DFT results

Within DFT-PBEsol, SiC3N4 (Pm) is found to have an average electron effective mass of 0.75 m_0. CaMn<sub>2</sub>As<sub>2</sub> (P-3m1) (under biaxial strain of +2% in the (0001) plane) was studied in SevenNet-l3i5 (machine-learned potential) (remark: not the ground state), where its volume equals 20 Å³/atom. Within HSE06+D3, PbBrI (R-3m) (under biaxial strain of -2% in the (0001) plane) is found to have a volume of 40 Å³/atom. Within DFT-PBEsol, γ′-Ni<sub>3</sub>Ga is found to have a volume of 11 Å³/atom. Within DFT (r2SCAN), Cs<sub>3</sub>RbCa<sub>4</sub>As<sub>2</sub>Sb<sub>2</sub> (I4mm) is found to have a static dielectric constant κ of 11. Cd<sub>3</sub>Zn<sub>2</sub>S<sub>5</sub> (R3m) was studied in hybrid DFT (HSE06), where its calculated electronic band gap equals 2.3 eV. AlB5N6 (P3m1) (+2.25% biaxial strain in the (0001) plane) was studied in DFT-PBEsol, where its volume equals 7 Å³/atom. Within DD-r²SCANH, hexagonal Y<sub>2</sub>O<sub>3</sub> (P-3m1) (under biaxial strain of +0.8% in the (0001) plane) is found to have a calculated electronic band gap of 6.7 eV. Experimentally, unstrained Y2O3 (bixbyite, Ia-3) has a band gap of 5.5 eV. Within HSE12s, kesterite-type Cu<sub>2</sub>ZnSnS<sub>4</sub> (uniaxial strain ∥ [001]: +1%) is found to have a calculated electronic band gap of 1.7 eV. WNb<sub>2</sub>Al<sub>9</sub> (Fmmm) was studied in DFT (r2SCAN), where its electron-phonon resistivity at 300 K equals 51 μΩ-cm. Within optB88-vdW, NiPtAl<sub>2</sub> (P4/mmm) is found to have a D(E) averaged from about 0.2 eV below to about 0.2 eV above E<sub>F</sub> of 0.413 states/eV per atom and a ⟨v<sub>F</sub>⟩ of 6.770 10⁵ m/s. Within PET-OMat-S (machine-learned potential), MgMoSe<sub>4</sub> (P2/c) is found to have a volume of 24 Å³/atom. Within DFT (r2SCAN), Cr2PtAu5 (I4/mmm) is found to have a D(E) averaged from about 0.2 eV below to about 0.2 eV above E<sub>F</sub> of 0.419 states/eV per atom, a spin polarisation of the electronic states near the Fermi level of 58.77 % and a maximum spin magnetic moment on a single atom of 3.974 μ_B. Within rSCAN, zinc-blende AlAs (F-43m) (-0.75% biaxial strain in the (110) plane) is found to have an energy difference ΔE with respect to the unstrained lattice of 1.356 meV atom⁻¹ and a mean biaxial stress (tension positive) of -1.232 GPa. Within hybrid DFT (HSE06), MgHgTe<sub>2</sub> (I-42d) is found to have a volume of 35 Å³/atom. Within DFT (r2SCAN), MgZrN<sub>2</sub> (R-3m) (under biaxial strain of -1% in the (0001) plane) is found to have a cell parameter a of 3.180 Å, a cell parameter along the c axis of 15.42 Å, a mass per unit volume of 5.293 g/cm³, a mean nearest-neighbour distance of 2.227 Å, a minimum first-shell distance around Zr of 2.212 Å and a longest Zr–X distance (X = first-shell neighbor) of 2.212 Å.